Simulation summary

1. GeBi2Te4 [R-3m], at 4 GPa: GFN1-xTB (tight binding) (remark: without LO-TO splitting) highest optical phonon frequency at Γ 184 cm-1; vs measured: GeBi2Te4 (R-3m) at ambient pressure: highest zone-centre phonon 152 cm⁻¹ (single crystal, 300 K, Raman scattering)
2. In3PAsSb [#156]: GGA-PBE (remark: without LO-TO splitting) highest optical phonon frequency at Γ 276 cm-1
3. ordered W0.5Mo0.5O2 [#187]: PBE+D3(BJ) (remark: without LO-TO splitting) highest optical phonon frequency at Γ 719 cm-1
4. intermetallic Cr2MnFe [#123]: GGA-PBE (remark: doubtful; without LO-TO splitting) highest optical phonon frequency at Γ 291 cm-1
5. villiaumite (sodium fluoride), -2% uniaxial strain parallel to [110]: MACE-MPA-0 (machine-learned potential) (remark: without LO-TO splitting) highest optical phonon frequency at Γ 219 cm-1; vs measured: unstrained NaF (Fm-3m): highest zone-centre phonon 250.5 cm⁻¹
6. SrCaRu2O6 [I-42m]: MACE-MPA-0 (machine-learned potential) (remark: without LO-TO splitting) highest optical phonon frequency at Γ 620 cm-1
7. 3R-tantalum disulphide, 1 GPa: rev-vdW-DF2 (remark: without LO-TO splitting) highest optical phonon frequency at Γ 397 cm-1; vs measured: TaS2 (2H, P63/mmc) at ambient pressure: highest zone-centre phonon 404 cm⁻¹ (single crystal, 300 K, Raman spectroscopy)
8. ordered PbTe0.25Se0.75 [#221], -3.6% uniaxial deformation along [111], cell otherwise fixed: PET-MAD-S 1.6 (machine-learned potential) (remark: without LO-TO splitting) highest optical phonon frequency at Γ 98 cm-1
9. lead hafnium titanium oxide (Pb3HfTi2O9) [#65]: MACE-MPA-0+D3(BJ) (machine-learned potential) (remark: without LO-TO splitting) highest optical phonon frequency at Γ 814 cm-1
10. Zr5C2N3 [R-3m]: PET-OMAD-S (machine-learned potential) (remark: without LO-TO splitting) highest optical phonon frequency at Γ 603 cm-1
11. lead hafnium ruthenium oxide (Pb2HfRuO6) [#123]: MACE-MPA-0 (machine-learned potential) (remark: without LO-TO splitting) highest optical phonon frequency at Γ 699 cm-1
12. indium gallium aluminum antimonide (In3GaAlSb5) [#8]: PET-OMat-S+D3(BJ) (machine-learned potential) (remark: without LO-TO splitting) highest optical phonon frequency at Γ 302 cm-1
13. indium aluminum gallium oxide (In2AlGaO6) [#146]: SevenNet-0 (machine-learned potential) (remark: without LO-TO splitting) highest optical phonon frequency at Γ 626 cm-1
14. hexagonal close-packed lanthanum metal: LDA (remark: without LO-TO splitting) highest optical phonon frequency at Γ 87 cm-1
15. lanthanum pyrosilicate [#36]: SevenNet-l3i5 (machine-learned potential) (remark: without LO-TO splitting) highest optical phonon frequency at Γ 912 cm-1
16. intermetallic SrCaRe2Bi4 [#99]: SevenNet-0 (machine-learned potential) (remark: without LO-TO splitting) highest optical phonon frequency at Γ 160 cm-1
17. NiAgCu2 [R3m]: EAM (force field) (remark: without LO-TO splitting) highest optical phonon frequency at Γ 255 cm-1
18. ordered MgS0.5Se0.5 [#123], -1.5% uniaxial strain parallel to [110]: r²SCAN (remark: without LO-TO splitting) highest optical phonon frequency at Γ 270 cm-1
19. ordered In0.5Al0.5N [#156]: GGA-PBEsol (remark: without LO-TO splitting) highest optical phonon frequency at Γ 707 cm-1
20. ordered Sc0.5In0.5N [#123]: PET-MAD-S 1.6 (machine-learned potential) (remark: without LO-TO splitting) highest optical phonon frequency at Γ 518 cm-1
21. SnGeSi2O8 [#156]: rigid-ion Morse (force field) (remark: without LO-TO splitting) highest optical phonon frequency at Γ 1146 cm-1
22. barium strontium oxide (BaSr2O3) [#164]: r²SCAN (remark: without LO-TO splitting) highest optical phonon frequency at Γ 432 cm-1
23. MoTe2, sheet: CHGNet 0.3.0 (machine-learned potential) (remark: without LO-TO splitting) highest optical phonon frequency at Γ 257 cm-1
24. wurtzite cadmium(II) selenide, +3% uniaxial strain parallel to [0001]: PBEsol+D3(BJ) (remark: without LO-TO splitting) highest optical phonon frequency at Γ 189 cm-1
25. CuAu-type NaBi: GGA-PBE (remark: without LO-TO splitting) highest optical phonon frequency at Γ 154 cm-1
26. InAlPSb [#25], +2.4% uniaxial strain parallel to [001]: PET-OMat-S (machine-learned potential) (remark: without LO-TO splitting) highest optical phonon frequency at Γ 352 cm-1
27. half-Heusler MgCuSb, (001) in-plane biaxial strain of -1.5%: AM05 (remark: without LO-TO splitting) highest optical phonon frequency at Γ 231 cm-1
28. zincblende Si0.5Ge0.5, +1% biaxial strain in (001), no Poisson relaxation: GFN1-xTB (tight binding) (remark: without LO-TO splitting) highest optical phonon frequency at Γ 320 cm-1; vs measured: Si0.5Ge0.5 (diamond-type random alloy, Fd-3m): highest zone-centre phonon 490 cm⁻¹ (film, 300 K, Raman scattering)
29. In2AlAs3 [P-3m1]: PET-OMat-S (machine-learned potential) (remark: without LO-TO splitting) highest optical phonon frequency at Γ 250 cm-1
30. yttrium gallium aluminum arsenide (YGa2AlAs4) [#6]: MACE-MPA-0 (machine-learned potential) (remark: without LO-TO splitting) highest optical phonon frequency at Γ 309 cm-1
31. Sn2S2SeTe [#156], with the lattice vectors of Mo2S2SeTe: rVV10 (remark: without LO-TO splitting) highest optical phonon frequency at Γ 359 cm-1
32. titanium tungsten oxide (TiWO5) [#107]: PET-MAD-S 1.6 (machine-learned potential) (remark: without LO-TO splitting) highest optical phonon frequency at Γ 1023 cm-1